First-principles data

1. monoclinic TiPtSe4 (No. 10): PBE+D3(BJ) unit-cell parameter a 5.644 Å, cell length b 3.644 Å, unit cell dimension c 6.047 Å, density 7.465 g/cm^3, mean NN distance 2.539 Å, ∠(a, c) of the conventional cell 91.64 degrees
2. AgAl5S8 (F-43m), at 3 GPa: DFT-PBE unit-cell parameter a 10.08 Å, density 3.241 g/cm^3, mean NN distance 2.340 Å, minimum first-shell distance around Al 2.329 Å, longest Al bond length in the first coordination shell 2.507 Å, change in cell volume -3.282 % [experiment: Ag0.5Al2.5S4 (alloy, spinel, Fd-3m) at ambient pressure: density 3.26 g/cm³ (X-ray density)]
3. L12 MnPt3 (No. 221), at a pressure of 3 GPa: DFT-PBE unit-cell parameter a 3.910 Å, density 17.78 g/cm^3, mean NN distance 2.765 Å, minimum first-shell distance around Mn 2.765 Å, longest Mn bond length in the first coordination shell 2.765 Å, change in cell volume -1.345 % [experiment: MnPt3 (Pm-3m) at ambient pressure: a = 3.9 Å (diffraction)]
4. TaCoMo (P3m1): DFT-PBE unit-cell parameter a 4.437 Å, unit cell dimension c 2.673 Å, density 12.24 g/cm^3, mean NN distance 2.673 Å
5. CuSnO2, freestanding sheet: DFT-PBE unit-cell parameter a 3.840 Å, mean NN distance 2.029 Å, geometric thickness (center to center of the outermost atoms) 1.545 Å
6. tetragonal EuFe4Co5Ge4 (No. 140): PBE+U unit-cell parameter a 8.083 Å, unit cell dimension c 11.78 Å
7. In3Ga2Sb5 (R3m), -2% biaxial strain in the (0001) plane: DFT-PBEsol unit-cell parameter a 4.409 Å, unit cell dimension c 55.81 Å, density 5.793 g/cm^3, mean NN distance 2.698 Å, minimum first-shell distance around Sb 2.644 Å, longest Sb bond length in the first coordination shell 2.815 Å
8. monoclinic In4Ga4SSe7 (No. 6), under uniaxial strain of +2.4% in the [010] direction: r2SCAN+D3(BJ) unit-cell parameter a 6.632 Å, cell length b 3.952 Å, unit cell dimension c 16.43 Å, density 5.103 g/cm^3, mean NN distance 2.532 Å, minimum first-shell distance around In 2.607 Å
9. rhombohedral GaInAsSb (No. 160): DFT-PBE unit-cell parameter a 4.388 Å, unit cell dimension c 21.47 Å, density 5.305 g/cm^3, mean NN distance 2.590 Å
10. HfCoNi2Si4 (Pm), -2% uniaxial strain along [100]: DFT-PBEsol unit-cell parameter a 5.146 Å, cell length b 3.672 Å, unit cell dimension c 5.542 Å, density 7.573 g/cm^3, mean NN distance 2.318 Å, minimum first-shell distance around Co 2.197 Å
11. monoclinic silica (SiO2) (No. 9), at a pressure of 4 GPa: DFT-PBEsol unit-cell parameter a 4.930 Å, cell length b 8.086 Å, unit cell dimension c 7.931 Å, density 2.533 g/cm^3, mean NN distance 1.610 Å, minimum first-shell distance around O 1.602 Å [experiment: SiO2 (Cc): a = 18.49, b = 4.991 Å (single crystal, single-crystal X-ray diffraction, on the paper's own axes); SiO2 (low tridymite (monoclinic), Cc) at ambient pressure: density 2.26 g/cm³]
12. hexagonal SnReS4 (No. 187), under uniaxial strain of -1.5% in the [1-100] direction: PBE+D3(BJ) unit-cell parameter a 3.383 Å, unit cell dimension c 11.67 Å, density 6.143 g/cm^3, mean NN distance 2.485 Å, minimum first-shell distance around Sn 2.556 Å, longest Sn bond length in the first coordination shell 2.566 Å